rev-vdW-DF2 run on As1 Br1 Cd2 [#187] finished: density of states within about 0.2 eV of the Fermi level = 0.258 states/eV per atom, mean Fermi velocity = 4.340 10⁵ m/s
PBEsol run on Ca1 N2 Sc1 Tl1 [#160] finished: hole mass (harmonic mean over directions) = 1.940 m_e
r2SCAN run on In1 S1, isolated sheet finished: electron affinity = 4.25 eV
PBE0 run on Ge1 Hf1 O4 [#216] finished: computed smallest direct gap = 6.878 eV
PBEsol run on theta-TaN [#187], under 6 GPa pressure finished: lattice constant a = 2.910 Å, lattice constant c = 2.860 Å, density = 15.44 g/cm³, mean distance to the nearest neighbour = 2.206 Å, shortest distance from Ta to its first shell of neighbours = 2.206 Å, longest distance from Ta to its first shell of neighbours = 2.206 Å; vs expt.: TaN (P-6m2) at ambient pressure: a = 2.938, c = 2.883 Å (diffraction); TaN (phase not stated) at ambient pressure: density = 13.8 g/cm³ (given as specific gravity)
PBE run on VHfCN [R3m] finished: density of states within about 0.2 eV of the Fermi level = 0.467 states/eV per atom, mean Fermi velocity = 3.875 10⁵ m/s
PBEsol run on Cl1 I1 Ni1, isolated sheet, isotropic in-plane strain of +2.4% (remark: doubtful) finished: net magnetic moment = 0.67 μB/atom
GFN1-xTB (tight binding) run on Ga3 O4 [#227], uniaxial strain ε = -0.8% along [001] finished: energy relative to the unstrained cell = 0.269 meV/atom, uniaxial stress, positive in tension = -0.929 GPa
rVV10 run on In1 N6 Sc5 [#10] finished: computed smallest direct gap = 0.520 eV
PBEsol run on B8 Cu1 Mn1 [#12], under 1.5 GPa pressure finished: density of states within about 0.2 eV of the Fermi level = 0.289 states/eV per atom, spin polarisation near the Fermi level = 2.84 %, largest spin moment on one atom = 0.525 μB
PBEsol run on O4 Si1 Ti1 [#216] finished: density = 1.893 g/cm³, mean distance to the nearest neighbour = 1.651 Å, lattice constant a = 7.889 Å, mean distance from the Ti site to its 4 nearest neighbours = 1.794 Å
r2SCAN run on Ba2 Hf1 O4 [#139] finished: computed smallest direct gap = 4.056 eV